Calculated properties

Calculations on Cu4MnS4 (I-42m) with r2SCAN yield an average volume per atom of 16.8 Å^3/atom.
With r²SCAN+rVV10, we obtain for MgZn₂Te₃ (Cc) an average volume per atom of 29.8 Å^3/atom.
Calculations on W₆Fe₇ (R3̄m) with r2SCAN yield an average volume per atom of 13.2 Å^3/atom.
Calculations on thortveitite-type Mn₂V₂O₇ with HSE06 yield an average volume per atom of 12.9 Å^3/atom. In experiments on it, the volume is 12.85 Å³/atom (diffraction).
With r²SCAN+rVV10, we obtain for Sc₅SbSe₄ (R3̄m) an average volume per atom of 21.4 Å^3/atom.
With r2SCAN, we obtain for CuZnCr₄Se₈ (F4̄3m) an average volume per atom of 20.4 Å^3/atom.
With r²SCAN+U, we obtain for K4MnF6 (R-3c) an average volume per atom of 17.0 Å^3/atom.
With r²SCAN+rVV10, we obtain for BiS (P3̄m1) an average volume per atom of 27.6 Å^3/atom.
With r2SCAN, we obtain for Ca₃Al₂O₆ (C2/m) an average volume per atom of 15.1 Å^3/atom. When Ca3Al2O6 (Pm-3m) is measured, the volume is 13.43 Å³/atom (diffraction).
Calculations on Nb₂Mn₃Co (P6₃/mmc) with r2SCAN yield an average volume per atom of 14.0 Å^3/atom.
With r2SCAN, we obtain for FeCo₃Al₂ (P3̄m1) an average volume per atom of 11.3 Å^3/atom.
Calculations on Ni7Ge4 (Imm2) with r2SCAN yield an average volume per atom of 12.0 Å^3/atom.
Calculations on Ti₈AlC₄ (I4/m) with r2SCAN yield an average volume per atom of 13.4 Å^3/atom.
Calculations on rhombohedral Y₂Fe₁₇ with r2SCAN yield an average volume per atom of 13.8 Å^3/atom.
With r2SCAN, we obtain for LaNiGe₃ (I4mm) an average volume per atom of 18.7 Å^3/atom.
With r²SCANh, we obtain for double perovskite Sr₂NiWO₆ (I4/m) an average volume per atom of 12.2 Å^3/atom. Experimentally, it has a volume of 12.22 Å³/atom (diffraction).
Calculations on bcc Bi with r2SCAN yield an average volume per atom of 31.1 Å^3/atom. Experimentally, Bi (R-3m) has a volume of 35.07 Å³/atom (78 K, diffraction).
With r2SCAN, we obtain for MoCoSi (Pnma) an average volume per atom of 12.4 Å^3/atom.
Calculations on Zr2CdZn2 (P4/mbm) with r2SCAN yield an average volume per atom of 18.9 Å^3/atom.
Calculations on La₃CoSi₂ (Pnma) with r2SCAN yield an average volume per atom of 25.5 Å^3/atom.
Calculations on Rb₂Mg₂S₃ (C2/m) with r²SCAN+rVV10 yield an average volume per atom of 27.2 Å^3/atom.
With r2SCAN, we obtain for MnFeSi₂ (P2₁) an average volume per atom of 11.3 Å^3/atom.
Calculations on Mg₂ScSbO₆ (R3) with r2SCAN yield an average volume per atom of 11.0 Å^3/atom.
Calculations on MgGa₂SnN₄ (Pmn2₁) with r2SCAN yield an average volume per atom of 12.6 Å^3/atom.
Calculations on BaInPb (P6₃/mmc) with r2SCAN yield an average volume per atom of 35.9 Å^3/atom.
With r2SCAN, we obtain for BaPd2P2 (P4/mmm) an average volume per atom of 20.9 Å^3/atom.
Calculations on HfZr2C3 (P-3m1) with r2SCAN yield an average volume per atom of 12.9 Å^3/atom.
With HSE06, we obtain for Ti₃Sn₇O₂₀ (Cmmm) an average volume per atom of 11.5 Å^3/atom.
With r2SCAN, we obtain for Ba₅Y₃Se₈ (R3̄m) an average volume per atom of 30.8 Å^3/atom.
Calculations on Mn8Co (I4/mmm) with r2SCAN yield an average volume per atom of 14.1 Å^3/atom.
With r²SCAN+U, we obtain for FeTi₂O₅ (Cmcm) an average volume per atom of 11.6 Å^3/atom. Experiment gives it a volume of 11.62 Å³/atom (diffraction).
With r2SCAN, we obtain for Dy₄Mg₃Co₂ (P2/m) an average volume per atom of 23.8 Å^3/atom.